We ran SOGGA on TeO2 in Fdd2 and found that its mean atomic volume is 15.2 Å³/atom. Experimentally, TeO2 (P41212) has a volume of 14.66 Å³/atom (diffraction).
When Ga$_3$NPSb in P3m1 is calculated with LDA, the mean atomic volume is 19.2 Å³/atom.
When ReSSe in P$\bar{3}$m1 is calculated with r²SCAN+rVV10, the mean atomic volume is 18.7 Å³/atom.
When VCrC in P3m1 is calculated with AM05, the mean atomic volume is 10.0 Å³/atom.